First-principles data

At the DFT-LDA level, InCa2CsCl6 (#146) shows a hole mass (harmonic mean over directions) of 3.296 m_e.
According to optPBE-vdW, AuMo2C (#160) has a density of states within about 0.2 eV of the Fermi level of 0.800 states/eV per atom and a mean Fermi velocity of 3.083 10⁵ m/s.
At the DD-r2SCANH+SOC level, ZnCu2I2Cl2 (#35) shows a calculated band gap of 3.75 eV.
In experiments on PbSe (cubic, Fm-3m) at ambient pressure, the density is 8.15 g/cm³. At the r2SCAN meta-GGA level, PbSe (#11) (at 1.5 GPa) shows a lattice constant a of 6.027 Å, a lattice constant b of 4.105 Å, a lattice constant c of 10.29 Å, a density of 7.557 g/cm³, a mean distance to the nearest neighbour of 2.853 Å and a mean distance from the Se site to its 5 nearest neighbours of 3.007 Å.
At the BLYP level, Mn7S3Te4 (#44) (remark: not the ground state) shows a density of states within about 0.4 eV of the Fermi level of 0.613 states/eV per atom, a spin polarisation near the Fermi level of -63.38 % and a largest spin moment on one atom of 4.544 μB.
At the WC level, Pt4LaCa (#216) shows a density of states within about 0.2 eV of the Fermi level of 0.748 states/eV per atom.
At the r2SCAN meta-GGA level, Ga2BaS2Te2 (#66) (remark: doubtful: two programs disagree under PBEsol) shows a mean distance from S to its 2 nearest neighbours of 2.308 Å.
According to r2SCAN meta-GGA, NaHF2 (#58) has a static dielectric constant of 5.0.
At the r2SCAN meta-GGA level, PtBaNa2O4 (#119) shows a density of states within about 0.2 eV of the Fermi level of 1.201 states/eV per atom.
At the r2SCAN meta-GGA level, Ni2CoPtSi2 (#99) (fixed PtPdNi2Si2 cell) shows a magnetic moment of 0.14 μB per atom.
According to DFT (PBEsol), Zr2BTe (#166) has a volume of 18.9 Å³ per atom.
According to r2SCAN meta-GGA, Ca2PbTe3 (Immm) has a highest zone-centre vibration of the computed cell of 188.9 cm⁻¹.
At the RPA@r2SCAN level, NaRhSe2 (R-3m) shows a formation energy of -0.82 eV per atom.
According to r2SCAN+SOC, Cu3V (#225) has a density of states within about 0.2 eV of the Fermi level of 0.531 states/eV per atom.
At the HSE12s level, Al2B5N6P (R3m) (remark: doubtful) shows a calculated band gap of 0.21 eV.
According to MACE-MPA-0 (machine-learned potential), SnCoMn2 (#216) (under uniaxial strain of +2.4% in the [111] direction) has a volume of 14.0 Å³ per atom.
At the PBEsol+D3(BJ) level, Li2ZnCl2Br2 (Cmmm) shows a formation energy of -1.69 eV per atom.
At the TASK level, TiCuAl6 (Cmmm) shows a density of states within about 0.2 eV of the Fermi level of 0.625 states/eV per atom.
According to DFT (PBEsol), CuRh2Nb (#123) (fixed ZrRh2Cu cell) has a resistivity times mean free path, ρλ (in the basal plane) of 21.29 10⁻¹⁶ Ω m² and a resistivity times mean free path, ρλ (along c) of 23.73 10⁻¹⁶ Ω m².
According to r2SCAN+SOC, Sc4HfTiIr6 (C2/m) has a density of states within about 0.4 eV of the Fermi level of 0.447 states/eV per atom.
At the rev-vdW-DF2 level, Sr2TeBr2 (#166) shows a formation energy of -2.11 eV per atom.
At the optPBE-vdW level, InSbS4 (#10) (under uniaxial strain of -1.5% in the [010] direction) shows an energy relative to the unstrained cell of 1.748 meV/atom and a uniaxial stress, positive in tension of -1.516 GPa.
According to HSE06+D3(BJ), NbS2 (#194) has a volume of 17.6 Å³ per atom.
Measurements on ZnS (P63mc) find a band gap of 3.83 eV (8H). At the DFT (PBEsol) level, 8H-ZnS (P63mc) shows a calculated smallest direct gap of 2.102 eV.
At the r2SCAN+D3(BJ) level, SnGe5P6 (#8) (at 1.5 GPa) (remark: without LO-TO splitting) shows a highest zone-center phonon of 387 cm⁻¹.
In the lab, SiC (R3m) at ambient pressure shows a volume of 10.33 Å³/atom (diffraction). At the PET-OMAD-S+D3(BJ) (machine-learned potential) level, SiC (#65) (at 4 GPa) shows a volume of 13.6 Å³ per atom.
At the DFT (PBEsol) level, PbCuF6 (#148) shows a bulk modulus of 16 GPa.
At the optB88-vdW level, MgHfAu2 (Fm-3m) (on the lattice of MgHfPd2) (remark: without LO-TO splitting) shows a highest zone-center phonon of 281 cm⁻¹.
At the PET-OMat-S (machine-learned potential) level, Sn3Si11 (#119) shows a formation energy of 0.11 eV per atom.
Measurements on unstrained RuSrO3 (perovskite) find a saturation moment per atom of 0.32 μB (approximate, ground state). According to r2SCAN+SOC, RuSrO3 (#140) (under uniaxial strain of -2% in the [001] direction) has a magnetic moment of 0.40 μB per atom.
At the SOGGA level, Ba3MgGe2 (Pn-3m) (remark: doubtful: it includes the strain energy of another functional's geometry) shows a formation energy of -0.26 eV per atom.
Experiment gives V2Hf (Laves C15, Fd-3m) a density of 9.3 g/cm³. According to r2SCAN meta-GGA, V2Hf (#139) has a density of 9.540 g/cm³, a mean distance to the nearest neighbour of 2.644 Å, a lattice constant a of 3.168 Å, a lattice constant c of 9.722 Å and a mean distance from the Hf site to its 14 nearest neighbours of 2.999 Å.